First-principles data

Calculations on a (110)-oriented FeCoNi$_3$ surface (space group I4mm) (3.5 Å thick) with HISS (remark: doubtful: the cells may be in different spin or electronic states, so their differences needn't come from the stated change) yield a total magnetic moment per atom of 1.6 μ_B/atom.

Experimentally, CaF2 (fluorite, Fm-3m) has a surface energy of 0.45 J/m² (controlled cleavage). Calculations on a (311)-oriented calcium fluoride surface (space group Fm$\bar{3}$m) (11.5 Å thick) with WC (remark: doubtful: it includes the strain energy of another functional's geometry) yield a surface energy γ of 0.9 J m-2.

With PBEsol, we obtain for Si replacing As (SiAs) (site 3 of 7) in In$_4$GaAl$_2$As$_7$ (space group Cm) (1 in every 21 substituted) a ΔE$_{sub}$ of 1.6 eV.

Calculations on Ca$_4$Pd$_3$PtIn$_2$ (space group P1) with HSE06 yield a density of states N(E) averaged over approximately E$_F$ ± 0.4 eV of 0.321 states/eV per atom and a mixing enthalpy with respect to C2/c Ca$_2$Pt$_2$In and C2/c Ca$_2$Pd$_2$In of -1.602 meV atom⁻¹.

Calculations on Sc2BiS (space group R-3m) with LDA yield a density of states N(E) averaged over approximately E$_F$ ± 0.2 eV of 0.548 states/eV per atom and a Fermi-surface average of v$_F$ of 4.202 10⁵ m/s.

Calculations on a (010)-oriented PtPdTeSe$_3$ surface (space group Pc) (12.0 Å thick) with rev-vdW-DF2 (remark: doubtful: it includes the strain energy of another functional's geometry) yield a surface energy γ of 0.8 J m-2.

Calculations on Ni replacing Zn (NiZn) (site 1 of 2) in zinc diarsenide (space group P2$_1$/c) (1 in every 8 substituted) with PBEsol (remark: doubtful) yield a total spin magnetic moment of the cell of 0.155 Bohr magnetons and a maximum local spin moment of 0.070 Bohr magnetons.

With MVS, we obtain for Ru substituting for Ta (3-fold site) in Ba5Ta4O15 (space group P-3m1) (1 in 4) a total spin magnetic moment of the cell of 3.018 Bohr magnetons and a maximum local spin moment of 1.933 Bohr magnetons.

Calculations on Au4Ag3Sn2 (space group C2/m) with PBEsol (remark: without LO-TO splitting) yield an ω$_{max}$(Γ) of 143 cm⁻¹.

Calculations on a (110)-oriented AgCu$_4$ surface (space group I4/mmm) (5.6 Å thick) with r2SCAN (remark: doubtful) yield a density of states N(E) averaged over approximately E$_F$ ± 0.2 eV of 0.337 states/eV per atom.

With HSE06, we obtain for a (11$\bar{2}$0)-oriented Mn$_2$ZnC surface (space group R3m) (4.2 Å thick) a calculated bandgap of 0.0 eV.

With r2SCAN, we obtain for Al replacing Cd (AlCd) (site 3 of 6) in Cd$_6$ZnSTe$_6$ (space group P1) (1 in every 12 substituted) a ΔE$_{sub}$ of 1.0 eV.

Calculations on a (100)-oriented SrGaBi surface (space group Pnma) (12.5 Å thick) with PBEsol+D3(BJ) (remark: doubtful: it includes the strain energy of another functional's geometry) yield a surface energy γ of 1.0 J m-2.

With r2SCAN, we obtain for Ga replacing Sb (GaSb) (4-fold site) in Sr$_2$PdCu$_4$Sb$_3$ (space group C222) (1 in every 9 substituted) a ΔE$_{sub}$ of 0.6 eV.

Calculations on a (0001)-oriented ZrZn$_3$ surface (space group P6$_3$/mmc) (6.5 Å thick) with MS-B86bl (remark: doubtful: it includes the strain energy of another functional's geometry) yield a surface energy γ of 1.5 J m-2.

With r2SCAN, we obtain for FeNiAl2 (space group P4/mmm) a density of states N(E) averaged over approximately E$_F$ ± 0.4 eV of 0.585 states/eV per atom.

Calculations on Ag$_2$V$_2$TiS$_6$ (space group C2/m) with PET-MAD-S 1.6 (machine-learned potential) yield a bulk modulus B$_0$ of 62 GPa.

With r²SCAN+D4, we obtain for a neutral missing Zn atom (VZn) (site 1 of 4) in ordered ZnS$_{0.5}$Se$_{0.5}$ (space group Pmc2$_1$) (supercell size: 32 atoms, reference: pure elements) an E$_{form}$ of 3.8 eV.

Calculations on Mn$_2$SnF$_6$ (space group P$\bar{3}$1m) with r2SCAN yield a volume per atom of 15 Å3/atom.

With PBEsol, we obtain for a thin film exposing the (010) face of YPd$_6$Zn$_5$ (~12 Å thick ({110} of the parent tetragonal lattice), outermost Pd replaced by Pt) a mean nearest-neighbour distance of 2.637 Å, a vertical height h between the lowest and highest atoms of 10.76 Å and a distance from a substituent to the closest unsubstituted atom of the slab of 2.591 Å.

Calculations on a (110)-oriented CsFe$_2$Se$_3$ surface (space group Cmcm) (22.1 Å thick) with PBEsol yield a mean nearest-neighbour distance of 2.454 Å, a film thickness t from the outermost nuclear positions of 20.40 Å and a minimum nearest-neighbour distance of 2.228 Å.

When MnSbSe2Br (Pnma) is measured, the volume is 25.57 Å³/atom (diffraction). With HSE06, we obtain for MnSbSe2Br (space group Pnma) (remark: not the ground state) a volume per atom of 26 Å3/atom.

With PET-OMat-S (machine-learned potential), we obtain for Rh$_4$Ni$_2$In$_2$BC (space group I4/mmm) a volume per atom of 13 Å3/atom.

With r2SCAN, we obtain for Zn substituting for In in Au4InSn2 (space group Pbam) (1 in 4) (remark: doubtful) a density of states N(E) averaged over approximately E$_F$ ± 0.4 eV of 0.287 states/eV per atom.